Simulation summary

Task: estimate the PET-OMat-S (machine-learned potential) result for Co2Pd2Cu in I4mm.
Answer: volume 12.9 Å^3/atom

Q: What does PET-OMat-S (machine-learned potential) give for Cr2NbWN4 in P3m1 (+1.6% biaxial strain in the (0001) plane)?
A: The volume is 11.7 Å^3/atom.

Q: What does DFT (PBEsol) give for Mo2IrO6 in P-3m1 (at 10 GPa) (remark: not the ground state)?
A: The volume is 9.5 Å^3/atom.

Task: estimate the r2SCAN meta-GGA result for TiO2 in Cmc2_1.
Answer: volume 24.3 Å^3/atom
Experimentally, TiO2 (P42/mnm) has a volume of 10.38 Å³/atom (diffraction).

Q: What does r2SCAN meta-GGA give for Pb3O4 in P4_2/mbc (-1% biaxial strain in the (100) plane)?
A: The volume is 18.7 Å^3/atom.
As measured, unstrained Pb3O4 (P42/mbc) has a volume of 18.20 Å³/atom (293 K, diffraction).

Q: What does DFT (PBEsol) give for NbRu3O8 in C2/m?
A: The volume is 10.7 Å^3/atom.

Task: estimate the AM05 result for MgZnMo2N4 in P-3m1.
Answer: volume 9.8 Å^3/atom

Q: What does DFT (PBEsol) give for C14 Laves phase TaCo2 (+1.2% biaxial strain in the (10-10) plane)?
A: The volume is 12.4 Å^3/atom.
As measured, unstrained TaCo2 (Fd-3m) has a volume of 12.59 Å³/atom (diffraction).

Q: What does PET-OMat-S (machine-learned potential) give for BaPd2S4 in P2_1/m (-1.6% biaxial strain in the (001) plane)?
A: The volume is 22.6 Å^3/atom.

Q: What does DFT (PBEsol) give for Zr2PtRu3Si4 in P-4m2?
A: The volume is 15.5 Å^3/atom.

Task: estimate the PET-OMat-S (machine-learned potential) result for CsZn4N2As in P4/mmm.
Answer: volume 18.0 Å^3/atom

Task: estimate the DFT-LDA result for PtCo3Al4 in P4/mmm.
Answer: volume 11.7 Å^3/atom